[r2SCAN+rVV10] KHgAs (P6_3/mmc): mean atomic volume = 28.9 Å³/atom [measured: volume = 29.24 Å³/atom (diffraction)]
[r2SCAN meta-GGA] KFeSe2 (C2/c): mean atomic volume = 28.1 Å³/atom
[r2SCAN meta-GGA] RbNa2CuCl4 (Cmcm): mean atomic volume = 24.2 Å³/atom
[r2SCAN+rVV10] KGe3P3 (Pmc2_1): mean atomic volume = 25.1 Å³/atom
[r2SCAN+rVV10] HfBeB (P-6m2): mean atomic volume = 11.2 Å³/atom
[r2SCAN meta-GGA] GaAsP2O8 (C2): mean atomic volume = 13.3 Å³/atom
[r2SCAN+rVV10] Ba2SnTeO6 (Fm-3m): mean atomic volume = 14.9 Å³/atom
[r2SCAN+rVV10] Tl2GeSe2 (R-3m): mean atomic volume = 27.4 Å³/atom
[r2SCAN+rVV10] NbS2Cl2 (Cm): mean atomic volume = 21.1 Å³/atom [measured: NbS2Cl2 (C2/m): volume = 21.90 Å³/atom (diffraction)]
[r2SCAN meta-GGA] BaIr2Si2 (I4/mmm): mean atomic volume = 20.5 Å³/atom
[r2SCAN meta-GGA] RuIrSb2 (P2_1/m): mean atomic volume = 18.7 Å³/atom
[r2SCAN+rVV10] Cs2PtF4 (P4/mmm): mean atomic volume = 23.6 Å³/atom
[r2SCAN meta-GGA] NaIrS2 (R-3m): mean atomic volume = 17.8 Å³/atom
[r2SCAN meta-GGA] NaS (Pmm2): mean atomic volume = 27.1 Å³/atom [measured: NaS (R-3m): volume = 26.23 Å³/atom (diffraction)]
[r2SCAN meta-GGA] Li5BaF7 (P31c): mean atomic volume = 11.0 Å³/atom
[r2SCAN+rVV10] NaIr2As2 (I4/mmm): mean atomic volume = 19.4 Å³/atom